First-principles data

DFT-PBEsol predicts that Mg4Ag3AuSb4 [P-43m, No. 215] has a D_calc of 6.788 g/cc, an average nearest-neighbor distance of 2.775 Å, an a-axis lattice constant of 6.466 Å, an Ag–neighbour distance averaged over the 8 closest atoms of 2.803 Å and an Au–neighbour distance averaged over the 8 closest atoms of 2.790 Å. DFT-PBEsol predicts that Zr2VN3 [P-3m1, No. 164] (remark: doubtful) has a D_calc of 7.146 g/cc, an average nearest-neighbor distance of 2.180 Å, an a-axis lattice constant of 3.135 Å, a length of lattice vector c of 7.518 Å and a ⟨d_NN⟩ (V site, 6-fold coordination) of 2.122 Å. DFT-PBEsol predicts that Rb2ClF [P4/mmm, No. 123] has a D_calc of 3.142 g/cc, an average nearest-neighbor distance of 3.099 Å, a Cl–neighbour distance averaged over the 6 closest atoms of 3.099 Å and a F–neighbour distance averaged over the 6 closest atoms of 3.099 Å. DFT-r2SCAN predicts that Cs2SnBr4Cl2 [I4/mmm, No. 139] has a D_calc of 4.061 g/cc, an average nearest-neighbor distance of 2.838 Å, an a-axis lattice constant of 7.629 Å, a length of lattice vector c of 10.89 Å, a mean nearest-neighbor distance d_NN(Cl) of 2.470 Å and a mean nearest-neighbor distance d_NN(Br) of 2.621 Å. DFT-PBEsol gives TiSiC2 [P-4m2, No. 115] a D_calc of 3.568 g/cc, an average nearest-neighbor distance of 1.937 Å, an a-axis lattice constant of 3.178 Å, a length of lattice vector c of 4.607 Å and a ⟨d_NN⟩ (Ti site, 4-fold coordination) of 2.018 Å. DFT-PBEsol predicts that VAlN2 [P-4m2, No. 115] has a D_calc of 4.069 g/cc, an average nearest-neighbor distance of 1.908 Å, an a-axis lattice constant of 3.121 Å, a length of lattice vector c of 4.438 Å and a ⟨d_NN⟩ (V site, 4-fold coordination) of 1.928 Å. DFT-r2SCAN predicts that ZrP2 [P6/mmm] has a D_calc of 5.175 g/cc, an average nearest-neighbor distance of 2.541 Å, an a-axis lattice constant of 4.083 Å, a length of lattice vector c of 3.404 Å and a ⟨d_NN⟩ (P site, 3-fold coordination) of 2.357 Å. As measured, ZrP2 (Pnma) has a density of 5.098 g/cm³ (X-ray). DFT-PBEsol predicts that YInN2 [P3m1, No. 156] has a D_calc of 5.842 g/cc, an average nearest-neighbor distance of 2.182 Å, an a-axis lattice constant of 3.708 Å, a length of lattice vector c of 5.533 Å and a ⟨d_NN⟩ (In site, 4-fold coordination) of 2.194 Å. DFT-PBEsol gives B20 CoSi a D_calc of 6.846 g/cc, an average nearest-neighbor distance of 2.297 Å, an a-axis lattice constant of 4.387 Å and a ⟨d_NN⟩ (Co site, 13-fold coordination) of 2.511 Å. When it is measured, the density is 6.6 g/cm³ (cubic) and a = 4.433 Å (single crystal, X-ray diffraction). DFT-PBEsol predicts that VN [P-62m, No. 189] has a D_calc of 5.972 g/cc, an average nearest-neighbor distance of 1.914 Å, an a-axis lattice constant of 4.857 Å, a length of lattice vector c of 2.652 Å and a mean radius of the first coordination shell around the vanadium site of 1.981 Å. In experiments on VN (cubic, Fm-3m), the density is 6.08 g/cm³ (theoretical (X-ray) density). DFT-PBEsol predicts that Nb has a D_calc of 8.838 g/cc, an average nearest-neighbor distance of 2.830 Å, an a-axis lattice constant of 3.268 Å and a ⟨d_NN⟩ (Nb site, 8-fold coordination) of 2.830 Å. When it is measured, the density is 8.578 g/cm³ (single crystal, 300 K) and a = 3.301 Å (cubic). DFT-PBEsol gives zinc-blende BAs (remark: doubtful) a D_calc of 5.214 g/cc. In the lab, it shows a density of 5.22 g/cm³. DFT-PBEsol gives ordered In0.5Ga0.5SbN2 [I-4, No. 82] a D_calc of 6.409 g/cc, an average nearest-neighbor distance of 2.076 Å, an a-axis lattice constant of 5.028 Å, a length of lattice vector c of 9.922 Å and a ⟨d_NN⟩ (Sb site, 4-fold coordination) of 2.266 Å. DFT-PBEsol gives B2 AuMg [Pm-3m, No. 221] a D_calc of 10.66 g/cc, an average nearest-neighbor distance of 2.819 Å, an a-axis lattice constant of 3.255 Å and a ⟨d_NN⟩ (Mg site, 8-fold coordination) of 2.819 Å. Experimentally, it has a = 3.259 Å (CsCl type). DFT-PBEsol gives TiNi2B [Fm-3m, No. 225] a D_calc of 7.123 g/cc, an average nearest-neighbor distance of 2.371 Å, an a-axis lattice constant of 5.476 Å and a ⟨d_NN⟩ (B site, 8-fold coordination) of 2.371 Å. DFT-PBEsol predicts that Si3C5 [P-43m] has a D_calc of 3.280 g/cc, an average nearest-neighbor distance of 1.734 Å, an a-axis lattice constant of 4.181 Å, a Si–neighbour distance averaged over the 4 closest atoms of 1.869 Å and a C–neighbour distance averaged over the 4 closest atoms of 1.782 Å. DFT-PBEsol predicts that HfTiSi [R3m] has a D_calc of 7.583 g/cc, an average nearest-neighbor distance of 2.493 Å, an a-axis lattice constant of 3.620 Å, a length of lattice vector c of 14.73 Å and a ⟨d_NN⟩ (Si site, 6-fold coordination) of 2.519 Å. DFT-PBEsol predicts that FeSeS [P21212] (2 + 2 superlattice) has a D_calc of 6.365 g/cc, an average nearest-neighbor distance of 2.236 Å, an a-axis lattice constant of 4.566 Å, a b-axis lattice constant of 5.531 Å, a length of lattice vector c of 6.895 Å and a Se–neighbour distance averaged over the 4 closest atoms of 2.350 Å. DFT-PBEsol gives defect chalcopyrite CdGa2Te4 [I-4, No. 82] a D_calc of 5.763 g/cc, an average nearest-neighbor distance of 2.659 Å, an a-axis lattice constant of 6.103 Å, a length of lattice vector c of 11.79 Å and a ⟨d_NN⟩ (Te site, 3-fold coordination) of 2.696 Å. Experimentally, CdGa2Te4 (I-4) has a density of 5.63 g/cm³ (defect chalcopyrite, 298 K) and a = 6.093, c = 11.81 Å (defect chalcopyrite, 298 K). DFT-PBEsol gives ordered Sn0.5Si0.5O2 [I41md, No. 109] a D_calc of 5.811 g/cc, an average nearest-neighbor distance of 1.813 Å, an a-axis lattice constant of 6.381 Å, a length of lattice vector c of 5.916 Å, a Sn–neighbour distance averaged over the 6 closest atoms of 2.034 Å and a Si–neighbour distance averaged over the 6 closest atoms of 1.843 Å. DFT-PBEsol gives A15 V3As [Pm-3n] a D_calc of 7.399 g/cc, an average nearest-neighbor distance of 2.407 Å, an a-axis lattice constant of 4.676 Å and a ⟨d_NN⟩ (As site, 12-fold coordination) of 2.614 Å. In experiments on V3As (Pm-3n), a = 4.75 Å (powder). DFT-PBEsol gives rock-salt MgS (uniaxially strained by +2% along [001]) a D_calc of 2.662 g/cc, an average nearest-neighbor distance of 2.580 Å, a d_min(S–first shell) of 2.580 Å, a largest S–ligand distance in the first coordination shell of 2.642 Å and an avg. transverse strain ε_T of -0.405 %. In experiments on unstrained MgS (cubic, Fm-3m), the density is 2.68 g/cm³ (theoretical density). DFT-PBEsol gives Na4HI3 [Pm-3m] a D_calc of 3.239 g/cc, an average nearest-neighbor distance of 3.120 Å, an a-axis lattice constant of 6.239 Å, an I–neighbour distance averaged over the 6 closest atoms of 3.120 Å and a H–neighbour distance averaged over the 6 closest atoms of 3.120 Å. DFT-PBEsol gives bct In (under biaxial strain of +1% in the (001) plane) a D_calc of 7.393 g/cc, an average nearest-neighbor distance of 3.276 Å and a lattice strain Δd/d_0 of the (001) planes of -1.230 %. Experimentally, unstrained In (distorted ccp, I4/mmm) has a density of 7.31 g/cm³.